Sn2TeSe6 (#162) was studied in LDA (remark: doubtful: the gap is so narrow that the bands may be inverted), where its directionally averaged hole effective mass (harmonic mean) equals 1.141 m₀. Sc3Ru2Zn4 (#12) was studied in PET-OMat-S (machine-learned potential) (remark: without LO-TO splitting), where its highest Γ-point phonon frequency equals 263 1/cm. Within PET-OMat-S (machine-learned potential), FeCo4Cu3 (#47) (under biaxial strain of +3% in the (100) plane, other dimensions fixed) is found to have a strain energy per atom of 21.28 meV atom⁻¹ and a ⟨σ∥⟩ (tension positive) of 9.266 GPa. C2H4N4 (#14) (at 1.5 GPa) was studied in rVV10 (remark: without LO-TO splitting), where its highest Γ-point phonon frequency equals 3229 1/cm. Fe2CoMn3 (#10) was studied in optPBE-vdW (remark: not the ground state; doubtful), where its formation enthalpy equals 0.0 eV/atom. FeSn4 (#124) was studied in PET-OMat-S (machine-learned potential) (remark: doubtful: it relaxed to a cell whose proportions differ from the given one's by over 8%), where its formation enthalpy equals 0.0 eV/atom. Cd2HgSe3 (#156) was studied in Stillinger-Weber (force field), where its VRH shear modulus G equals 26.62 GPa, its Young's modulus (Voigt–Reuss–Hill average) equals 68.39 GPa, its second-order elastic constant C11 equals 91.35 GPa, its second-order elastic constant C12 equals 35.10 GPa, its second-order elastic constant C13 equals 32.22 GPa and its second-order elastic constant C33 equals 94.28 GPa. CrPt2In (P4/mmm) was studied in PBEsol+DMFT, where its largest screened d-shell local moment in the paramagnetic phase equals 4.241 Bohr magnetons and its highest instantaneous on-site magnetic moment of the d electrons equals 4.341 Bohr magnetons. CoMn (#156) was studied in GGA-PBEsol, where its D(E) averaged from about 0.2 eV below to about 0.2 eV above EF equals 1.442 states/eV per atom, its average Fermi velocity equals 2.391 10⁵ m/s, its spin polarization around the Fermi energy equals -0.50 % and its max. atomic spin moment ms equals 1.174 Bohr magnetons. Pd5P (Cmme) was studied in LAK (remark: doubtful: it includes the strain energy of another functional's geometry), where its formation enthalpy equals -0.1 eV/atom. Within GGA-PBEsol, Sr3V2Se7 (#139) (at 3 GPa) is found to have a mean atomic volume of 23 Å³/atom. La4Ir3Cu (#25) was studied in r²SCAN, where its mean atomic volume equals 24 Å³/atom. Within r2SCAN+D3(BJ), In5Ga3Te4Se4 (P3m1) (-1% biaxial strain in the (0001) plane) is found to have a strain energy per atom of 1.655 meV atom⁻¹ and a ⟨σ∥⟩ (tension positive) of -0.836 GPa. Within HSE06, Au7Ge (#225) (remark: doubtful) is found to have a D(E) averaged from about 0.2 eV below to about 0.2 eV above EF of 0.287 states/eV per atom. ordered AlP0.5As0.5 (#31) (under uniaxial strain of +1.2% in the [010] direction) was studied in GGA-PBEsol (remark: without LO-TO splitting), where its highest Γ-point phonon frequency equals 436 1/cm. MgO was studied in optPBE-vdW, where its Poisson's ratio (Hill) equals 0.183, its longitudinal sound velocity vl (polycrystalline) equals 9.575 km s⁻¹, its transverse wave speed cT in a polycrystalline solid equals 5.965 km s⁻¹ and its Debye temperature ΘD from the average sound velocity equals 922.0 K. In the lab, it shows a Poisson's ratio of 0.18 (298 K), a longitudinal speed of sound of 9.709 km/s (rock salt, 293 K, Hill average of single-crystal constants, resonance), a transverse speed of sound of 6.05 km/s (Voigt-Reuss-Hill average of measured elastic constants) and a Debye temperature of 946 K (limit as T approaches 0 K). Within GGA-PBEsol, HfOS (P213) is found to have a mean atomic volume of 15 Å³/atom. Within PET-OMat-S (machine-learned potential), Cr5NiTe8 (#10) is found to have a mean atomic volume of 24 Å³/atom. Within HSE06, SrRh2SiGe (#8) (remark: doubtful: it includes the strain energy of another functional's geometry) is found to have a formation enthalpy of -1.0 eV/atom. Within PBEsol+DMFT, MnSe (#164) (under biaxial strain of +2% in the (0001) plane, other dimensions fixed) is found to have a calculated energy band gap of 2.3 eV. Experiment gives unstrained MnSe (NaCl type, Fm-3m) a band gap of 2.5 eV. matlockite-type BaFBr was studied in GGA-PBEsol (remark: without LO-TO splitting), where its highest Γ-point phonon frequency equals 262 1/cm. Within SOGGA11, Pd9Ni2Te (P4/mmm) is found to have a D(E) averaged from about 0.4 eV below to about 0.4 eV above EF of 1.375 states/eV per atom, a spin polarization around the Fermi energy of -29.27 % and a max. atomic spin moment ms of 0.740 Bohr magnetons. MgTaOs2 (#123) was studied in WC, where its D(E) averaged from about 0.2 eV below to about 0.2 eV above EF equals 0.646 states/eV per atom and its average Fermi velocity equals 4.462 10⁵ m/s. C10H4Br4N2 (#9) (at 2 GPa) was studied in HISS, where its CBM effective mass equals 2.36 m₀. Within HSE06, Fe2CrCSn (P4/mmm) (+1% biaxial strain in the (001) plane) is found to have a total magnetic moment per atom of 1.4 μ_B/atom. Within SCAN, PtCoGeSi (#6) is found to have a D(E) averaged from about 0.2 eV below to about 0.2 eV above EF of 0.202 states/eV per atom. FeRh4Zn2Sn (#123) was studied in GGA-PBEsol, where its D(E) averaged from about 0.2 eV below to about 0.2 eV above EF equals 0.237 states/eV per atom, its spin polarization around the Fermi energy equals -15.47 %, its max. atomic spin moment ms equals 3.201 Bohr magnetons, its MAE (positive for easy axis) equals -0.072 meV atom⁻¹, its magnetocrystalline anisotropy energy density (positive for an easy axis) equals -0.826 MJ/m³ and its orbital part of the moment on the most strongly magnetic element equals 0.065 Bohr magnetons. CdHg3Zn4Se8 (P3m1) was studied in HSE06, where its mean atomic volume equals 26 Å³/atom. LaPtGaN (#129) was studied in r²SCAN, where its mean atomic volume equals 18 Å³/atom. Within MACE-MPA-0 (machine-learned potential), YHf2Al4 (#139) (biaxially strained by +1.6% in the (001) plane) is found to have a mean atomic volume of 20 Å³/atom. Within HSE06, PtPd2Zn6 (#12) (remark: doubtful: it includes the strain energy of another functional's geometry) is found to have a formation enthalpy of -0.5 eV/atom. FeZrF6 (#123) (67% unlike-species pairs, P4/mmm ordering) was studied in HSE06, where its calculated energy band gap equals 2.9 eV.